Simulation summary

formula, symmetry, case, method, remark, result, experimental value
AsAl2BN4, "Pm, no. 6", (001)-plane biaxial strain: +1.5%, GGA-PBE, -, "hole effective mass (harmonic mean over directions) 1.289 mₑ; energy difference ΔE with respect to the unstrained lattice 5.546 meV atom⁻¹; average in-plane normal stress (+ tensile, − compressive) 6.051 GPa", -
Ga3AlAs3Sb, Amm2, -, LDA, doubtful: it includes the strain energy of another functional's geometry, ΔH_f -0.28 eV per atom, -
In3GaTe4, P3m1, "-3% biaxial strain in the (0001) plane, other dimensions held", r2SCAN+D3(BJ), -, electron effective mass m* 0.34 mₑ, -
1T-tantalum(IV) sulfide, "P-3m1, no. 164", -, r²SCAN, doubtful: it includes the strain energy of another functional's geometry, total energy per atom referenced to the 2H (trigonal prismatic) polymorph 18.06 meV atom⁻¹, -
zincblende gallium(III) nitride, "F-43m, no. 216", (001)-plane biaxial strain: +0.75%, GW (G0W0@PBE), -, computed E_g 2.51 eV, "unstrained GaN (zincblende, F-43m): band gap = 3.3 eV (low temperature)"
Si2CGe, Cm, -1.2% uniaxial strain along [100], GGA-PBEsol, -, lattice constant a 18.23 Å; unit-cell parameter b 3.444 Å; c-axis length 6.019 Å; crystal density 3.917 g/cc; mean NN distance 2.013 Å; shortest Ge nearest-neighbour distance 2.264 Å, -
OsSb2, Pnnm, -, r²SCAN, -, volume per atom 21.7 Å^3/atom, volume = 20.95 Å³/atom (diffraction)
NaNbOH3, P-1, -, GGA-PBE, -, crystal density 3.129 g/cc; mean NN distance 1.962 Å; lattice constant a 4.869 Å; unit-cell parameter b 5.146 Å; c-axis length 5.886 Å; average Na-site bond length (4 nearest neighbors) 2.255 Å, -
pyrophanite (MnTiO3), R-3, -, HSE06, -, computed E_g 3.30 eV, -
Zr3N2O3, Cmcm, -0.5% uniaxial strain along [001], PBE0@PBE, -, computed E_g 5.10 eV, -
Na4Au2CTe, "Amm2, no. 38", -, GGA-PBEsol, -, volume per atom 23.6 Å^3/atom, -
Ti3CN2, "Immm, no. 71", (010)-plane biaxial strain: +1.2%, r²SCAN, -, "density of electronic states g(E) within roughly 0.2 eV on either side of the Fermi level 0.356 states/eV per atom; energy difference ΔE with respect to the unstrained lattice 5.216 meV atom⁻¹; average in-plane normal stress (+ tensile, − compressive) 7.297 GPa", -